{"compound": "C2Cl6Zn", "space_group": "P21/c", "system": "at 2 gigapascals", "method": "HSE06+D3", "lattice constant a [Å]": 5.404, "lattice constant b [Å]": 8.622, "lattice constant c [Å]": 9.975, "density [g/cm³]": 2.504, "mean distance to the nearest neighbour [Å]": 1.784, "mean distance from the Cl site to its first shell of neighbours [Å]": 1.764}
{"compound": "TaNbV2Cr2", "space_group": "Imm2", "method": "r²SCAN", "lattice constant a [Å]": 4.902, "lattice constant b [Å]": 5.028, "lattice constant c [Å]": 6.981, "density [g/cm³]": 9.260, "mean distance to the nearest neighbour [Å]": 2.602}
{"compound": "Co4Ga3Sn", "space_group": "R-3m", "method": "r²SCAN", "lattice constant a [Å]": 4.119, "lattice constant c [Å]": 20.46, "density [g/cm³]": 9.339, "mean distance to the nearest neighbour [Å]": 2.463}
{"compound": "Y3Pd2Al7", "space_group": "R-3m", "method": "r²SCAN", "lattice constant a [Å]": 5.485, "lattice constant c [Å]": 25.96, "density [g/cm³]": 4.924, "mean distance to the nearest neighbour [Å]": 2.744}
{"compound": "bismuth(III) oxyiodide", "system": "sheet", "method": "r²SCAN", "lattice constant a [Å]": 4.006, "mean distance to the nearest neighbour [Å]": 2.695, "height between the outermost atoms [Å]": 6.177, "shortest distance from Bi to its first shell of neighbours [Å]": 2.347, "longest distance from Bi to its first shell of neighbours [Å]": 2.347}
{"compound": "Co2PdSe4", "space_group": "P-1", "system": "C2/m order", "method": "r²SCAN", "lattice constant a [Å]": 3.563, "lattice constant b [Å]": 6.135, "lattice constant c [Å]": 6.629, "density [g/cm³]": 7.230, "mean distance to the nearest neighbour [Å]": 2.400}
{"compound": "ScTaS4", "space_group": "P2/m", "method": "HSE06+D3", "lattice constant a [Å]": 5.912, "lattice constant b [Å]": 3.531, "lattice constant c [Å]": 6.198, "density [g/cm³]": 4.545, "mean distance to the nearest neighbour [Å]": 2.450, "β of the conventional cell [°]": 90.06}
{"compound": "In6GaN7", "space_group": "R3", "method": "r²SCAN", "lattice constant a [Å]": 9.220, "lattice constant c [Å]": 8.544, "density [g/cm³]": 6.785, "mean distance to the nearest neighbour [Å]": 2.089, "shortest distance from Ga to its first shell of neighbours [Å]": 1.973, "longest distance from Ga to its first shell of neighbours [Å]": 1.975}
{"compound": "TaNbPdS6", "space_group": "Cm", "method": "r²SCAN+rVV10", "lattice constant a [Å]": 11.88, "lattice constant b [Å]": 3.280, "lattice constant c [Å]": 9.982, "density [g/cm³]": 5.426, "mean distance to the nearest neighbour [Å]": 2.402, "β of the conventional cell [°]": 115.7}
{"compound": "Zn2Hg2SSe3", "space_group": "P3m1", "system": "(0001) biaxial strain, ε = +1.6%", "method": "HSE06", "lattice constant a [Å]": 4.211, "lattice constant c [Å]": 13.51, "density [g/cm³]": 6.412, "mean distance to the nearest neighbour [Å]": 2.492, "shortest distance from S to its first shell of neighbours [Å]": 2.349, "longest distance from S to its first shell of neighbours [Å]": 2.582}
{"compound": "Hg2Zn5S7", "space_group": "I-4m2", "method": "PBEsol", "lattice constant a [Å]": 3.865, "lattice constant c [Å]": 39.01, "density [g/cm³]": 5.428, "mean distance to the nearest neighbour [Å]": 2.370}
{"compound": "Pb3SeTe2", "space_group": "Cmmm", "method": "r²SCAN", "lattice constant a [Å]": 5.702, "lattice constant b [Å]": 16.50, "lattice constant c [Å]": 3.857, "density [g/cm³]": 8.747, "mean distance to the nearest neighbour [Å]": 3.257, "shortest distance from Pb to its first shell of neighbours [Å]": 3.177}
{"compound": "thortveitite-type scandium pyrosilicate", "system": "at 5 gigapascals", "method": "HSE06", "lattice constant a [Å]": 6.455, "lattice constant b [Å]": 8.421, "lattice constant c [Å]": 4.650, "density [g/cm³]": 3.473, "mean distance to the nearest neighbour [Å]": 1.698, "shortest distance from Si to its first shell of neighbours [Å]": 1.603, "lab value": "Sc2Si2O7 (C2/m): a = 6.503, b = 8.498, c = 4.682 Å (structure refinement, on the paper's own axes); Sc2Si2O7 (C2/m) at ambient pressure: density = 3.39 g/cm³"}
{"compound": "C6H4BBrO2", "space_group": "C2/c", "method": "HSE06+D3", "lattice constant a [Å]": 10.69, "lattice constant b [Å]": 10.10, "lattice constant c [Å]": 7.296, "density [g/cm³]": 1.933, "mean distance to the nearest neighbour [Å]": 1.244, "β of the conventional cell [°]": 119.8, "lab value": "a = 10.725, b = 10.068, c = 7.208 Å (120 K, X-ray diffraction, on the paper's own axes)"}
{"compound": "Sr2TaNO3", "space_group": "Immm", "method": "HSE06", "lattice constant a [Å]": 4.004, "lattice constant b [Å]": 4.053, "lattice constant c [Å]": 12.65, "density [g/cm³]": 6.766, "mean distance to the nearest neighbour [Å]": 2.144, "shortest distance from N to its first shell of neighbours [Å]": 2.026}
{"compound": "iodine(III) chloride", "space_group": "P-1", "system": "at 1.5 gigapascals", "method": "HSE06+D3", "lattice constant a [Å]": 5.337, "lattice constant b [Å]": 5.645, "lattice constant c [Å]": 8.185, "density [g/cm³]": 3.397, "mean distance to the nearest neighbour [Å]": 2.423, "shortest distance from I to its first shell of neighbours [Å]": 2.332, "lab value": "ICl3 (P-1): a = 5.48 Å (X-ray diffraction, on the paper's own axes); ICl3 (P-1) at ambient pressure: density = 3117 kg/m³ (288 K)"}
{"compound": "TiTaRe3", "space_group": "Fmm2", "system": "-3.6% biaxial strain in the (001) plane", "method": "r²SCAN", "lattice constant a [Å]": 3.013, "lattice constant b [Å]": 4.357, "lattice constant c [Å]": 22.61, "density [g/cm³]": 17.62, "mean distance to the nearest neighbour [Å]": 2.649, "shortest distance from Ta to its first shell of neighbours [Å]": 2.649}
{"compound": "Ga6Al2Se5S3", "space_group": "P3m1", "system": "(0001) biaxial strain, ε = +3%", "method": "HSE06+D3", "lattice constant a [Å]": 3.798, "lattice constant c [Å]": 31.98, "density [g/cm³]": 4.005, "mean distance to the nearest neighbour [Å]": 2.433, "shortest distance from Ga to its first shell of neighbours [Å]": 2.401, "longest distance from Ga to its first shell of neighbours [Å]": 2.502}
{"compound": "NbCu7", "space_group": "Fm-3m", "method": "PBEsol", "lattice constant a [Å]": 7.352, "density [g/cm³]": 8.989, "mean distance to the nearest neighbour [Å]": 2.599, "shortest distance from Cu to its first shell of neighbours [Å]": 2.599, "longest distance from Cu to its first shell of neighbours [Å]": 2.599}
{"compound": "Pd2AgSn6", "space_group": "C2/m", "method": "r²SCAN", "remark": "doubtful", "lattice constant a [Å]": 12.98}
{"compound": "bcc SF6", "space_group": "Im-3m", "system": "at 2 GPa", "method": "HSE06+D3", "remark": "doubtful: the pseudopotential, basis or grid may have caused an error", "lattice constant a [Å]": 5.558, "density [g/cm³]": 2.825, "lab value": "SF6 (Im-3m) at ambient pressure: a = 5.89 Å (190 K, neutron powder diffraction); SF6 (phase not stated) at ambient pressure: density = 2.51 g/cm³ (solid)"}
{"compound": "C5FeO5", "space_group": "C2/c", "system": "at 8 gigapascals", "method": "HSE06+D3", "lattice constant a [Å]": 10.69, "lattice constant b [Å]": 6.132, "lattice constant c [Å]": 8.371, "density [g/cm³]": 2.517, "mean distance to the nearest neighbour [Å]": 1.196, "shortest distance from Fe to its first shell of neighbours [Å]": 1.749, "lab value": "C5FeO5 (C2/c): a = 11.71, b = 6.8, c = 9.28 Å (X-ray diffraction, on the paper's own axes)"}
{"compound": "TiTaO4", "space_group": "P2/c", "method": "r²SCAN", "lattice constant a [Å]": 4.704, "lattice constant b [Å]": 5.647, "lattice constant c [Å]": 5.050, "density [g/cm³]": 7.249, "mean distance to the nearest neighbour [Å]": 1.949, "β of the conventional cell [°]": 91.11}
{"compound": "SnClI", "space_group": "Pnma", "method": "rVV10", "lattice constant a [Å]": 8.516, "lattice constant b [Å]": 4.439, "lattice constant c [Å]": 10.13, "density [g/cm³]": 4.875, "mean distance to the nearest neighbour [Å]": 2.861, "lab value": "a = 8.42, b = 4.43, c = 10.04 Å (X-ray diffraction, on the paper's own axes)"}